DFT results

We ran r²SCAN+rVV10, without spin-orbit coupling, over all directions on ZrSeS (space group #156) and found that its mean electron effective mass is 0.68 electron masses. When Zr4NbN5 (zirconium niobium nitride) (space group #87) is calculated with DFT (r2SCAN), the logarithmic mean energy of the phonons that couple in r2SCAN is 13.3 meV, the London penetration depth without defects in r2SCAN is 46 nm, the coherence length without defects in r2SCAN is 33 nm, the spread of the superconducting gap over the Fermi surface in r2SCAN is 82 % and the product of λ and the phonons' mean square energy in r2SCAN is 880 meV². We ran a symmetry test for polarity (on r²SCAN+rVV10's structure) on Rb6SnI8 (rubidium tin iodide) (space group #148) and found that its ideal switching field is 0 MV/cm. When Bi2Mn2O7 (bismuth manganese oxide) (space group #122) is calculated with r²SCAN+U, the largest atomic moment is 2.67 μB, the magnetisation is 0.00 T and the lead of parallel spins over the best other order is -4 meV per magnetic atom. We ran DFT (r2SCAN) on Sc7B10S2 (space group #162) and found that its volume is 12.3 Å³ per atom. When MgSi8C8 (space group #187) (temperature: 300) is calculated with DFT (r2SCAN), the mean lattice thermal conductivity with one isotope of each element at 300 K by the Boltzmann equation in r2SCAN is 108.67 W/(m K), the share of the heat-carrying phonons' scattering that is by four-phonon collisions at 300 K by the Boltzmann equation in r2SCAN is 4.9 % and the free path beyond which half of the heat is carried at 300 K by the Boltzmann equation in r2SCAN is 87.5 nm. When the (201) surface of CsBaBi (space group Pnma) is calculated with DFT (r2SCAN), the surface energy is 0.31 J/m². We ran DFT (r2SCAN) on BaFeN3 (space group Cmcm) and found that its volume is 15.2 Å³ per atom. We ran r²SCAN+rVV10 on In3Se2 (space group R-3m) and found that its bulk modulus is 41 GPa. When CsNbO3 (cesium niobium oxide) (space group #14) is calculated with DFT (r2SCAN), the density is 4.79 g/cm³, the energy above competing phases is -37 meV/atom and the cohesive energy is 5.86 eV/atom. We ran DFT (r2SCAN) on CsAlO2 (space group Cmce) and found that its density is 4.29 g/cm³, its energy above competing phases is 34 meV/atom and its cohesive energy is 5.23 eV/atom. We ran DFT (r2SCAN) on Y2Bi2Te (yttrium bismuth telluride) (space group #129) and found that its bulk modulus is 57 GPa. When WRe3O (tungsten rhenium oxide) (space group #164) is calculated with DFT (r2SCAN), the volume is 14.1 Å³ per atom. When SnONH (space group #12) is calculated with HSE06+D3, the calculated band gap is 3.29 eV. When TiWO5 (space group P4/n) is calculated with r²SCAN+U, the formation energy is -2.58 eV per atom. When Pb5InTe4 (space group I4/mmm) is calculated with DFT (PBEsol), the volume is 32.7 Å³ per atom. We ran DFT (r2SCAN) on LiCuO (lithium copper oxide) (space group #142) and found that its volume is 11.0 Å³ per atom. Experimentally, LiCuO (I4/mmm) has a volume of 11.50 Å³/atom (diffraction). We ran DFT (r2SCAN) on Ba3Bi4O12 (barium bismuth oxide) (space group #25) and found that its volume is 16.4 Å³ per atom. We ran r²SCAN+rVV10 on Co2Si3Se3 (space group #148) and found that its net magnetic moment is 0.00 μB per atom. When Al2Si2O7 (space group #2) is calculated with DFT (r2SCAN), the net magnetic moment is 0.00 μB per atom. We ran r²SCAN+rVV10 on the (231) surface of C7H12 (space group P-1) and found that its surface energy is 0.11 J/m². When HgTe3 (space group Im-3m) is calculated with r²SCAN+rVV10, the plasma frequency along a is 7.32 eV, the plasma frequency along b is 7.32 eV, the plasma frequency along c is 7.32 eV and the highest plasma frequency of any direction is 7.32 eV. When WCl3 (tungsten chloride) (space group #189) is calculated with HSE06+D3, the calculated least direct gap is 2.57 eV and the density is 5.09 g/cm³. We ran DFT (r2SCAN) on Sr4TiTa3O12 (strontium titanium tantalum oxide) (space group #65) and found that its net magnetic moment is 0.00 μB per atom.